Computed values

## MgAgZn$_2$ (space group Fm$\bar{3}$m), at 8 GPa
PET-MAD-S 1.6 (machine-learned potential) results
lowest optical phonon at the zone centre (negative if imaginary): 143.6 cm⁻¹

## alpha-quartz silicon dioxide, -1.5% biaxial strain in the (0001) plane, other dimensions held
PBE results
lowest optical phonon at the zone centre (negative if imaginary): 123.7 cm⁻¹
mean electronic relative permittivity: 2.458
long-wavelength refractive index (mean over directions): 1.568
birefringence (extraordinary less ordinary index): 0.016
measured: unstrained SiO2 (quartz, P3121): refractive index 1.547 (single crystal, at 589 nm), size of the birefringence 0.009 (approximate value); unstrained SiO2 (α-quartz, P3121): electronic permittivity 2.4

## w-boron nitride
PBE results
lowest optical phonon at the zone centre (negative if imaginary): 471.7 cm⁻¹
mean electronic relative permittivity: 4.623
long-wavelength refractive index (mean over directions): 2.150
birefringence (extraordinary less ordinary index): 0.037
measured: BN (F-43m): electronic permittivity 4.5; BN (hexagonal layered (hBN), P63/mmc): size of the birefringence 0.9 (single crystal, at 250 nm, optically negative, imaging spectroscopic ellipsometry); BN (zincblende, F-43m): refractive index 2.117 (nominally at 540-590 nm)

## ordered In$_{0.5}$Al$_{0.5}$N (space group P3m1), -1% biaxial strain in the (0001) plane
LDA results
lowest optical phonon at the zone centre (negative if imaginary): 143.9 cm⁻¹